crystal & symmetry & system & method & result & experiment \\
\hline
HfZrO4 & I41/a & - & MACE-MPA-0+D3(BJ) (machine-learned potential) & energy of formation -3.66 eV/atom & - \\
Ag3HfF7 & Cm & +2.4% uniaxial strain along [100], other dimensions held & DFT-r2SCAN & mean distance to the nearest neighbour 2.135 Å; shortest distance from Ag to its first shell of neighbours 2.310 Å; longest distance from Ag to its first shell of neighbours 3.034 Å & - \\
Cr3Si-type Nb3Si & - & - & AM05 & calculated band gap 0.00 eV & band gap 0 eV (a metal, no gap) \\
Mg2ZrSiO6 & R3, No. 146 & - & TPSS & volume 10.1 Å³/atom & - \\
CaPtGe2 & R-3m & - & vdW-DF3-opt1 & volume 19.6 Å³/atom & - \\
Y6NiGe2 & P-62m, No. 189 & (10-10) biaxial strain, ε∥ = +2%, ε⊥ = 0 & HISS & density of states within about 0.2 eV of the Fermi level 0.972 states/eV per atom & - \\
Mo6Co7 & R-3m, No. 166 & - & N12 & calculated band gap 0.00 eV & - \\
SrRu2Sn2 & I4/mmm, No. 139 & - & MACE-MPA-0 (machine-learned potential) & lowest optical phonon at the zone centre (negative if imaginary) 67.26 cm⁻¹ & - \\
Ta5W4Al & P4/mmm & - & SevenNet-l3i5 (machine-learned potential) & shear modulus (Hill average) 59.04 GPa; Young's modulus (Hill average) 163.9 GPa; elastic constant C11 299.1 GPa; elastic constant C12 223.2 GPa; elastic constant C13 217.2 GPa; elastic constant C33 289.5 GPa & - \\
ScFeAl2 & Cmcm, No. 63 & spins antiparallel between neighbouring (001) planes & DFT-r2SCAN & density of states within about 0.4 eV of the Fermi level 0.658 states/eV per atom; largest spin moment on one atom 1.793 μB & - \\
LaCuGe & P-6m2, No. 187 & in the unit cell of UCuGe & DFT-HSE06 & density of states within about 0.2 eV of the Fermi level 0.354 states/eV per atom; mean Fermi velocity 3.982 10⁵ m/s & - \\
hcp Ar & P63/mmc & - & rVV10 & shear modulus (Hill average) 2.50 GPa; Young's modulus (Hill average) 6.41 GPa; elastic constant C11 8.58 GPa; elastic constant C12 3.74 GPa; elastic constant C13 2.35 GPa & Ar (solid, Fm-3m): shear modulus 1 GPa (76.8 K, Hill average of single-crystal elastic constants), Young's modulus 3.5 GPa (0 K) \\
Ag2Sb2MnTe6 & C2/m, No. 12 & - & DFT-HSE06 & energy of formation -0.18 eV/atom & - \\
K2FeRuO6 & R3m, No. 160 & -1.5% [0001] uniaxial strain & DFT-PBEsol & volume 13.2 Å³/atom & - \\
SnO2 & I-42d & - & DFT-HSE06 & volume 23.3 Å³/atom & SnO2 (P42/mnm): volume 11.91 Å³/atom (diffraction) \\
C8H2Br4O4 & C2/m, No. 12 & - & vdW-DF-cx & calculated smallest direct gap 3.135 eV & - \\